First-principles data

LaRhP in P-6m2 / DFT (PBEsol) / volume: 20 Å3/atom
Nb2TiSiC4 in P3m1, ε_[11-20] = +1.6%, uniaxial / hybrid DFT (HSE06) / volume: 13 Å3/atom
rhombohedral MoB2 / PET-OMat-S (machine-learned potential) / volume: 9 Å3/atom [expt.: MoB2 (P6/mmm): volume = 8.27 Å³/atom (diffraction)]
TiNb2WN4 in P3m1 / rev-vdW-DF2 / volume: 10 Å3/atom
Ca2PdO4 in Cmmm / DFT (LDA) / volume: 14 Å3/atom
MgMoAu2 in P4/mmm / PET-OMAD-S (machine-learned potential) / volume: 16 Å3/atom
TbAgTe2 in P-421m, at 1.5 GPa / hybrid DFT (HSE06) / volume: 29 Å3/atom
ordered Mg0.25Zn0.75Se0.5Te0.5 in P3m1, at a pressure of 8 GPa / CHGNet 0.3.0 (machine-learned potential) / volume: 24 Å3/atom
Lu2CuAu in Fm-3m / vdW-DF-C09 / volume: 20 Å3/atom
TaNbV3 in Cm, at 12 GPa / DFT (r2SCAN) / volume: 14 Å3/atom
PdAu3 in I4/mmm / hybrid DFT (HSE06) / volume: 17 Å3/atom
In2Al2N3P in Cm, ε_[001] = +1.5%, uniaxial / PET-OMat-S+D3(BJ) (machine-learned potential) / volume: 15 Å3/atom
BeZn3Te4 in I-42m, -2% biaxial strain in the (001) plane / OFR2 / volume: 26 Å3/atom
ordered Ge0.5Si0.5O2 in Cmmm, at a pressure of 9 GPa / rVV10 / volume: 9 Å3/atom
Fr2RbBiH5F in I4mm / DFT (r2SCAN) / volume: 24 Å3/atom
ZrHfNiSi3 in Amm2 / DFT (LDA) / volume: 16 Å3/atom
HgGeF6 in R-3 / PBEsol+D3 / volume: 13 Å3/atom
diamond cubic Sn / DFT (PBEsol) / volume: 35 Å3/atom [expt.: volume = 34.19 Å³/atom (diffraction)]
Ag3TaSSe3 in R3m / PET-MAD-S 1.6+D3(BJ) (machine-learned potential) / volume: 29 Å3/atom
HfRhPdSn in F-43m / SevenNet-0 (machine-learned potential) / volume: 18 Å3/atom
GdGaAl3 in I4mm / SevenNet-l3i5 (machine-learned potential) / volume: 20 Å3/atom
TiNbSe4 in P2/m / r2SCAN+rVV10 / volume: 22 Å3/atom
HfSi2C3 in Pmm2 / hybrid DFT (HSE06) / volume: 12 Å3/atom
NaInSTe in Cc / DFT (PBEsol) / volume: 31 Å3/atom